First-principles data

Compound  Symmetry  System  measured  Method  Remark  Result
ScVSi4  -  (110) film, about 8 Å thick (on the ordered crystal's own axes)  -  DFT (PBE)  -  calculated band gap 0.00 eV
Co2ZrSi2  I4/mmm  (100) surface, 7.4 Å film  -  DFT (PBEsol)  -  work function 4.61 eV
BaSrTiSnO6  I-4, tetragonal  -  -  DFT (PBEsol)  doubtful: the cell and its end members may not have kept one structure  energy of mixing from Sr2TiSnO6 and Ba2TiSnO6 in the I4/m structure 10.79 meV/atom
wurtzite indium monoarsenide  P63mc, hexagonal  -  InAs (F-43m): formation enthalpy -58.6 kJ/mol, or -0.304 eV/atom (298 K)  DFT (PBE)  -  energy of formation -0.24 eV per atom
SnGeSi4N8  Pm, monoclinic  substitutional C on the N site (site 3 of 8), 1 of 16 replaced  -  DFT (PBE)  doubtful  substitution energy 3.18 eV
CdZnSSe  R3m, rhombohedral  (11-20) surface, slab thickness = 8.1 Å  -  PBE+D3(BJ)  -  electron affinity 4.12 eV
ordered W0.75Mo0.25B2  P3m1, trigonal  neutral vacant W site (site 2 of 3), 48-atom supercell  -  DFT (PBE)  -  density of states within about 0.4 eV of the Fermi level 0.279 states/eV per atom
YNiSi3  Cmmm, orthorhombic  (1 0 0) surface, slab thickness = 7.8 Å  -  r2SCAN meta-GGA  -  density of states within about 0.2 eV of the Fermi level 0.419 states/eV per atom
K2HgO2  I4/mmm, tetragonal  (1 1 0) surface, slab thickness = 8.3 Å  -  BLYP  -  surface energy 0.27 J/m²
Au3AgIn  P3m1, trigonal  (11-20) surface, slab thickness = 6.9 Å  -  DFT (PBEsol)  -  density of states within about 0.2 eV of the Fermi level 0.403 states/eV per atom
Pb2SSe  P4/mmm  (110) surface, 9.0 Å film  bulk PbS0.5Se0.5 (alloy, Fm-3m): band gap 0.33 eV (300 K)  HSE06@PBE  -  calculated smallest direct gap 1.254 eV
Zr8C3N5  Cm, monoclinic  -  -  r2SCAN meta-GGA  -  density of states within about 0.4 eV of the Fermi level 0.270 states/eV per atom
orthorhombic palladium disulfide  -  -  -  DFT (PBEsol)  -  density of states within about 0.4 eV of the Fermi level 0.120 states/eV per atom
ordered In0.75Ga0.25Se  Pm, monoclinic  -  -  PBE+D3  doubtful: the gap is so narrow that the bands may be inverted  hole mass (harmonic mean over directions) 0.109 m_e
Na2CoSnO4  C2/m, monoclinic  neutral vacant Sn site, 32-atom supercell  -  r²SCAN+rVV10  -  calculated gap between filled and empty levels 0.922 eV
La2BiO2  I4/mmm  Ba substituting for La, 1 in 10  -  DFT (PBEsol)  doubtful  substitution energy 1.54 eV
ordered W0.25Mo0.75S2  Cm, monoclinic  free-standing 2D crystal, 1L nanosheet  -  r²SCAN+D3(BJ)  -  energy of formation -0.96 eV per atom
CaHgBi  F-43m, cubic  substitutional Cd on the Hg site, 1 of 8 replaced  -  DFT (PBEsol)  -  substitution energy 0.27 eV
ordered In0.5Ga0.5Se  R3m, rhombohedral  free-standing 2D crystal, 3 layers thick  -  PBEsol+D3(BJ)  doubtful  electron affinity 4.46 eV
CdAl2Te4  I41/amd, tetragonal  substitutional Ag on the Cd site, 1 of 4 replaced  -  DFT-LDA  -  calculated widest gap near the Fermi level 0.584 eV; calculated gap between filled and empty levels 0.000 eV
α-PtO2  P-3m1  Br substituting for O, 1 in 18  -  DFT-LDA  doubtful: it includes the strain energy of another functional's geometry  substitution energy 2.42 eV
PtNiSn2  Pnnm, orthorhombic  (0 1 0) surface, slab thickness = 3.5 Å  -  DFT (PBE)  -  density of states within about 0.2 eV of the Fermi level 0.748 states/eV per atom
Sn2CGe  P-4m2, tetragonal  substitutional N on the C site, doped with 12.5% nitrogen  -  DFT (PBE)  -  density of states within about 0.4 eV of the Fermi level 0.234 states/eV per atom
SiGe  C2/m  (001) surface, 10.2 Å film, hydrogen-capped  Si0.5Ge0.5 (alloy, amorphous): optical gap 1.45 eV (film, hydrogenated a-Si,Ge:H, about 50 at.% Ge, glow discharge, Tauc plot)  PBE0@PBE  -  calculated band gap 2.50 eV